PBEsol+DMFT gives hexagonal AlBCr₂ (space group P6₃/mmc) (uniaxially strained by -1.6% along [112̄0]) a calculated band gap of 0.00 eV.

B3LYP predicts that cubic dimagnesium carbide (space group Fm3̄m) (+2.25% equibiaxial strain in (110)) has a calculated band gap of 2.02 eV.

HSE06 predicts that monoclinic Ca₃Pt₆ScY₂ (space group C2) has a calculated band gap of 0.00 eV.

r²SCAN gives tetragonal Ca₂Ga₃Y (space group P4/mmm) a calculated band gap of 0.00 eV.

In the lab, unstrained HfSe2 (P-3m1) shows a band gap of 1.1 eV. r2SCANh predicts that 1T-hafnium diselenide ([11̄00]–[112̄0] shear strain: +3.6%) has a calculated band gap of 1.12 eV.

HSE12s gives In2B3P4As (space group R3m) a calculated band gap of 0.00 eV.

HISS+SOC predicts that tetragonal Hg₄SSe₂Te (space group I4̄2m) has a calculated band gap of 0.15 eV.

r²SCAN gives tetragonal GaIr₃ (space group P4/mmm) a calculated band gap of 0.00 eV.

When Mg0.5Zn0.5O (alloy) is measured, the band gap is 4.5 eV (film). DD-r2SCANH gives orthorhombic MgO₂Zn (space group Pmn2₁) (-0.8% equibiaxial strain in (001)) a calculated band gap of 4.72 eV.

LDA gives tetragonal Nb₂Sb₃Si (space group P4̄m2) a calculated band gap of 0.00 eV.

Experiment gives SnGe7 (alloy, Fd-3m) a band gap of 0.44 eV (film, 295 K, micro-photoluminescence peak of the direct band-edge emission). vdW-DF3-opt1 gives SnGe7 (space group R3) a calculated band gap of 0.00 eV.

PBEsol+DMFT gives C15 Cr₂Zr (space group Fd3̄m) a calculated band gap of 0.00 eV.

r²SCAN predicts that trigonal Be₄Hg₂S₃Se₃ (space group P3m1) has a calculated band gap of 1.34 eV.

r²SCAN gives rhombohedral C₅Nb₂Si₂Ti (space group R3m) a calculated band gap of 0.00 eV.

PBEsol+DMFT gives rhombohedral B₂BiFeO₆ (space group R3̄) (same cell size and shape as YFeB₂O₆) a calculated band gap of 4.30 eV.

SG4 predicts that orthorhombic In₄MgPd₂Sr (space group Immm) has a calculated band gap of 0.00 eV.

vdW-DF-cx gives orthorhombic Hg₄SSe₃ (space group Amm2) (at p = 4 GPa) a calculated band gap of 0.00 eV.

HSE06 gives tetragonal AsInS₄ (space group I4̄) a calculated band gap of 3.08 eV.

MS-PBEl gives Ti2RhPtGa2 (space group P-6m2) a calculated band gap of 0.00 eV.

HSE06 gives orthorhombic F₄LaLu₃O₄ (space group Imm2) a calculated band gap of 4.09 eV.

HSE12s predicts that Sc6AlN7 (space group Immm) (+0.8% biaxial strain in the (001) plane) has a calculated band gap of 1.32 eV.

DSH predicts that HfZr2TiO8 (space group Pm) (+1% biaxial strain in the (001) plane) has a calculated band gap of 7.15 eV.

SOGGA gives rhombohedral BeCd₃Te₅Zn (space group R3m) a calculated band gap of 0.90 eV.

PBEsol gives tetragonal Au₃LaLuSc (space group I4/mmm) a calculated band gap of 0.00 eV.

When Ga0.5In0.5As (alloy, F-43m) is measured, the band gap is 0.75 eV. HSE06 gives InGaAs2 (space group Pmc21) a calculated band gap of 0.71 eV.

r²SCAN gives Ti4BN3 (space group Pm-3m) (on the lattice of Hf4BN3) a calculated band gap of 0.00 eV.

r²SCAN predicts that hexagonal CHf₂Si (space group P6₃/mmc) has a calculated band gap of 0.00 eV.

r²SCAN gives tetragonal Al₃Ga₂Hf (space group P4̄m2) a calculated band gap of 0.00 eV.

As measured, LiInO2 (tetragonal, I41/amd) has a band gap of 4.0 eV (powder, UV-vis diffuse reflectance). r2SCAN0 predicts that LiInO2 (space group R3m) has a calculated band gap of 4.82 eV.

HSE06 gives rhombohedral Ge₃S₃Se₂Sn₂ (space group R3m) (at p = 2 GPa) a calculated band gap of 0.39 eV.

r²SCAN gives Na2PbI4 (space group Cmmm) (+1.2% biaxial strain in the (001) plane) a calculated band gap of 3.32 eV.

CAM-B3LYP predicts that rhombohedral O₃SbY (space group R3m) has a calculated band gap of 7.76 eV.